Computed values

[GFN1-xTB (tight binding)] Pb4SnSe4Te [R3m], -2.25% biaxial strain in the (0001) plane: energy relative to the unstrained cell = 6.757 meV/atom, mean in-plane stress, positive in tension = -1.748 GPa
[r2SCAN] stannic selenide (SnSe2), free-standing 2D crystal, uniaxial strain of +2.4% in the sheet plane, transverse to the shortest primitive vector, no Poisson relaxation: ionization energy = 6.4 eV
[SCAN] hexagonal niobium monophosphide (NbP) [P-6m2, no. 187]: density of states within about 0.2 eV of the Fermi level = 0.205 states/eV per atom
[r2SCAN] Ge6SSe3Te2 [C2/m], at 1.5 GPa: volume = 23 Å³/atom
[PBEsol] NiO [Fm-3m] (remark: not the ground state): volume = 9 Å³/atom; vs observed: volume 9.11 Å³/atom (diffraction)
[HSE03] monoclinic ordered Ge0.5Si0.5O2 [P2, no. 3], cell parameters taken from SnSiO4: computed band gap = 5.1 eV
[rSCAN] trigonal Zr2HfO6 [P-3m1, no. 164]: formation energy = -3.8 eV/atom
[LDA] monoclinic ordered Hf0.5Zr0.5Cl4 [P2, no. 3]: computed band gap = 3.5 eV
[MACE-MPA-0 (machine-learned potential)] rhombohedral ordered ZnS0.2Te0.8 [R3m, no. 160] (remark: without LO-TO splitting): highest zone-center phonon frequency = 273 cm-1
[PBE] trigonal Y2Ge2O5 [P-3m1, no. 164]: hole mass (harmonic mean over directions) = 1.544 m_e
[PBEsol] Mg6SnO7 [R-3m]: density = 4.385 g/cm³, mean distance to the nearest neighbour = 2.143 Å, lattice constant a = 3.031 Å, lattice constant c = 53.78 Å, mean distance from the Sn site to its 6 nearest neighbours = 2.485 Å
[HSE06] PbSnSSe [R3m], +4.5% shear strain between [1-100] and [0001]: computed band gap = 0.4 eV